Computed values

According to DFT-PBE, BiSb3Se2Te4 (Imm2) has a computed VBM–CBM gap of 0.0 eV.
At the DFT (r2SCAN) level, Al2AsSb (P3m1) (-2% biaxial strain in the (0001) plane) shows a cell parameter a of 4.095 Å, a c-axis length of 20.88 Å, a volumetric mass density of 4.117 g/cm³, an average nearest-neighbor distance of 2.511 Å, a shortest Sb–neighbor distance in the first coordination shell of 2.584 Å and a longest center-to-vertex distance in the Sb coordination polyhedron of 2.665 Å.
According to Tersoff (force field), a sheet of C (-1.5% biaxial strain in its plane) has an energy relative to the unstrained structure of 14.94 meV atom⁻¹ and a mean normal membrane stress (tension positive) of -6.147 N/m.
At the MS2 level, Hf2GeSiO8 (I-4) shows a direction-averaged hole mass mh (harmonic mean) of 1.454 m₀.
At the PET-OMat-S (machine-learned potential) level, Li2HgBi (F-43m) shows a lowest q = 0 optical phonon frequency ν_opt (minus sign if imaginary) of 64.50 1/cm.
At the MACE-MPA-0+D3(BJ) (machine-learned potential) level, ScGaAl2O6 (R3) shows a Hill shear modulus of 103.5 GPa, an isotropic Young's modulus in the Voigt–Reuss–Hill (VRH) scheme of 266.4 GPa, a second-order elastic constant C11 of 384.8 GPa, a second-order elastic constant C12 of 167.2 GPa, a second-order elastic constant C13 of 119.7 GPa and a second-order elastic constant C33 of 312.3 GPa.
According to DFT-PBEsol, SnSeTe (P3m1) has a density of electronic states g(E) within roughly 0.2 eV on either side of the Fermi level of 0.474 states/eV per atom and an average Fermi velocity of 6.067 10⁵ m/s.
At the DFT-PBE level, MnFeP2 (Pmn2_1) shows a total magnetic moment per atom of 0.2 μ_B/atom.
According to DFT-PBE, Pd2Ni3 (Immm) (spins ferromagnetic) has a total magnetic moment per atom of 0.6 μ_B/atom.
According to PET-OMat-S (machine-learned potential), TiTaO4 (P-4m2) (at 16 GPa) has an average volume per atom of 10 A^3/atom.
According to DFT (r2SCAN), Hf2ZrNbS8 (P-4m2) (remark: doubtful: it includes the strain energy of another functional's geometry) has a formation energy of -1.3 eV/atom.
At the MACE-MPA-0 (machine-learned potential) level, Hf2ZrTiO8 (P-42m) (+2.4% biaxial strain in the (001) plane, other dimensions held) shows an energy relative to the unstrained structure of 19.99 meV atom⁻¹ and a mean in-plane stress (negative in compression) of 11.34 GPa.
At the MACE-MPA-0 (machine-learned potential) level, erbium monosulfide (ErS) (Fm-3m) (remark: not the ground state) shows an average volume per atom of 20 A^3/atom. Measurements on ErS (Fm-3m) find a volume of 20.15 Å³/atom (diffraction).
At the LAK level, LuNbO4 (P-4m2) shows a computed VBM–CBM gap of 1.8 eV.
At the revPBE level, La2PdNiGa4 (Amm2) (+1% uniaxial strain along [010]) shows a density of electronic states g(E) within roughly 0.2 eV on either side of the Fermi level of 0.691 states/eV per atom, an energy relative to the unstrained structure of 0.884 meV atom⁻¹ and a uniaxial stress (+ tensile, − compressive) of 1.117 GPa.
According to DFT (r2SCAN), Ga4Al2P3As3 (P3m1) has an average electron effective mass of 0.15 m₀.